{"formula": "TaYN2O", "sg": "P2_1/c", "xc": "DFT-HSE06", "calculated band gap [eV]": 2.74, "experiment": "TaYN2O (alloy, Pnma): band gap 2.1 eV (diffuse reflectance)"}
{"formula": "SnSb2Te4", "sg": "R-3m", "xc": "rSCAN", "calculated band gap [eV]": 0.37}
{"formula": "AlB2P3", "sg": "P6_3mc", "xc": "DFT-HSE06", "calculated band gap [eV]": 0.85}
{"formula": "Si3GeC4", "sg": "Amm2", "case": "3 GPa", "xc": "r²SCAN0", "calculated band gap [eV]": 3.77}
{"formula": "Ga3AlAu4O8", "sg": "P1", "xc": "TASK", "calculated band gap [eV]": 0.77}
{"formula": "B2Al4Sb3As3", "sg": "P3m1", "xc": "optPBE-vdW", "calculated band gap [eV]": 0.00}
{"formula": "Al6ZnMgEu2", "sg": "C222", "case": "(100)-plane biaxial strain: +3%, cell clamped out of plane", "xc": "DFT-PBEsol", "calculated band gap [eV]": 0.00}
{"formula": "HgCu4S5", "sg": "I-4", "xc": "DFT-HSE06", "calculated band gap [eV]": 0.00}
{"formula": "Pb2HfBaO6", "sg": "F-43m", "xc": "DFT-HSE06", "calculated band gap [eV]": 4.04}
{"formula": "MoW4Ta2", "sg": "R-3m", "case": "uniaxial strain ε = -1.2% along [0001]", "xc": "SCAN+rVV10", "calculated band gap [eV]": 0.00}
{"formula": "SnZn6", "sg": "R-3m", "xc": "DFT-HSE06", "calculated band gap [eV]": 0.00}
{"formula": "AgC4N3", "sg": "Ima2", "xc": "rev-vdW-DF2", "calculated band gap [eV]": 3.35}
{"formula": "Sb6TeO12", "sg": "R-3", "xc": "DD-RSH-CAM", "calculated band gap [eV]": 4.85}
{"formula": "Zn3P2O8", "sg": "P-1", "case": "-2.25% uniaxial strain along [010]", "xc": "DFT-r2SCAN", "calculated band gap [eV]": 4.00}
{"formula": "C4H9PO4Se", "sg": "Pc", "xc": "DSH", "calculated band gap [eV]": 6.96}
{"formula": "Cu4Mg4ScCa", "sg": "P-1", "xc": "DFT-PBEsol", "calculated band gap [eV]": 0.00}
{"formula": "Zn3Mg2SSe4", "sg": "R3m", "xc": "HLE17", "calculated band gap [eV]": 2.61}
{"formula": "Ta7SrO9", "sg": "P4/mmm", "xc": "OFR2", "calculated band gap [eV]": 0.00}
{"formula": "SiO2", "sg": "Cc", "case": "(001) in-plane biaxial strain of +1.5%", "xc": "DFT-HSE06", "calculated band gap [eV]": 7.34, "experiment": "unstrained SiO2 (hexagonal, P3121): band gap 8.9 eV (direct)"}
{"formula": "HfMo2TiO8", "sg": "P2/m", "xc": "WC", "calculated band gap [eV]": 0.00}
{"formula": "TiMnSb2", "sg": "P-3m1", "case": "spin-parallel state", "xc": "DFT-HSE06", "calculated band gap [eV]": 0.00}
{"formula": "AgLiC2", "sg": "P-6m2", "case": "(0001)-plane biaxial strain: +3%, cell clamped out of plane", "xc": "DFT-HSE06", "calculated band gap [eV]": 2.68}
{"formula": "cubic perovskite ScLaO3", "xc": "DFT-r2SCAN", "calculated band gap [eV]": 3.26, "experiment": "ScLaO3 (Pnma): band gap 6.0 eV (onset of optical conductivity)"}
{"formula": "Yb4Sb2O", "sg": "I4/mmm", "xc": "DFT-HSE06", "remark": "4f levels left out", "calculated band gap [eV]": 1.19}
{"formula": "Pb4AtI7", "sg": "Cm", "xc": "optB86b-vdW", "calculated band gap [eV]": 2.10}
{"formula": "CoCr", "sg": "Pnma", "case": "10 GPa", "xc": "SOGGA11", "calculated band gap [eV]": 0.00}
{"formula": "Al4CoRu3", "sg": "I4/mmm", "case": "(110) in-plane biaxial strain of +1%", "xc": "DFT (LDA)", "calculated band gap [eV]": 0.00}
{"formula": "Tl2CaAs2", "sg": "P6_3/mmc", "xc": "DFT-HSE06", "calculated band gap [eV]": 0.00}
{"formula": "ScGaNb2O8", "sg": "P-1", "case": "+3% biaxial strain in the (010) plane", "xc": "r²SCAN0", "calculated band gap [eV]": 5.60}
{"formula": "NiPt2Zr3Si3", "sg": "P3m1", "xc": "DD-RSH-CAM", "calculated band gap [eV]": 1.06}
{"formula": "PtVNb2", "sg": "P4_2/mmc", "case": "spin-polarized, FM", "xc": "DFT-HSE06", "calculated band gap [eV]": 0.00}
{"formula": "CoPrSi", "sg": "P4/nmm", "xc": "DFT-HSE06", "calculated band gap [eV]": 0.00}